Simulation summary

formula	symmetry	system	functional	result	lab value
LaPdCd₄	#63	-	PBE	mean atomic volume 24.1 Å³ per atom	-
LuSc3Mn4Si4	Pm	-	r²SCAN	maximum local moment m_max 3.44 μ_B; magnetic polarization J 0.00 T; spin polarization ratio at the Fermi energy (absolute value) 0.0 %; E(lowest non-FM order) − E(FM) -126 meV per magnetic atom	-
Ti₂Co₄GeAs	#123	-	r²SCAN	mean atomic volume 12.3 Å³ per atom	-
Ba₂Be₂HfO₆	#12	-	r²SCAN	heat of formation -3.23 eV/atom	-
Rb₂O	#166	-	rev-vdW-DF2	total magnetic moment per atom 0.00 μ_B/atom	-
Rb₂Ag₂HfSe₄	#21	-	r2SCAN+rVV10	total magnetic moment per atom 0.00 μ_B/atom	-
BaSrAsI	R3m	-	r²SCAN	heat of formation -1.73 eV/atom	-
Li2CrVO4	Imma	-	r2SCAN+U	mean atomic volume 8.8 Å³ per atom	-
monoclinic RuP₄	-	-	HSE06	computed Eg 0.00 eV	band gap 0.38 eV (r, CdP4 type, powder, 300 to 500 K, thermal gap, twice the resistivity activation energy, resistivity vs temperature)
ZnMo₃Se₄	#1	-	r²SCAN	density ρ 6.88 g/cc; energy relative to competing phases 53 meV per atom; cohesive energy of the solid 4.14 eV/atom	-
RbLiTe	#129	-	HSE06, on r2SCAN+rVV10's cells	pressure coefficient dE_g/dp of the HSE06 bandgap 170 meV per GPa; HSE06 bandgap deformation potential dE_g/dlnV -3.54 eV	-
ordered Mg₂.₅Zn₀.₅As₂	#6	-	HSE06	computed lowest direct bandgap 1.34 eV	-
KCuSe	#194	-	PBE	computed Eg 0.13 eV	-
Na₃Al(BO₃)₂	#164	-	a fit to the RPA's screening (on r2SCAN's bands)	screening parameter μ 1.41 Å⁻¹	-
Mg₃TeO₆	#146	-	r²SCAN	total magnetic moment per atom 0.00 μ_B/atom	-
Tl3InS4	P-3m1	-	r2SCAN+rVV10	energy relative to competing phases 6 meV per atom	-
Mn₇Pd₉	#139	-	r²SCAN	maximum local moment m_max 4.17 μ_B; magnetic polarization J 0.22 T; spin polarization ratio at the Fermi energy (absolute value) 28 %; E(lowest non-FM order) − E(FM) -149 meV per magnetic atom	-
SrBiO₂Cl	#11	-	r2SCAN+rVV10	total magnetic moment per atom 0.00 μ_B/atom	-
GdCo₂Si₂	#139	-	r²SCAN	mean atomic volume 14.6 Å³ per atom	-
TlInO₂	#194	-	r²SCAN	density ρ 9.46 g/cc; energy relative to competing phases 55 meV per atom	-
MnAs2O5	P1	transition: Curie	r2SCAN+U fit to orders, Monte Carlo	Curie temperature TC by total-energy mapping 91 K	-
LaPO₄	#63	-	HSE06	computed lowest direct bandgap 7.60 eV	LaPO4 (P21/c): band gap 8.7 eV
CuMn₃O₄	#160	-	r²SCAN	density ρ 4.95 g/cc; cohesive energy of the solid 4.69 eV/atom; Fermi-level density of states 0.341 per eV per atom	-
Na3BiO4	Pmn21	-	r²SCAN	computed Eg 2.01 eV	Na3BiO4 (monoclinic, P2/c): band gap 2.61 eV (powder)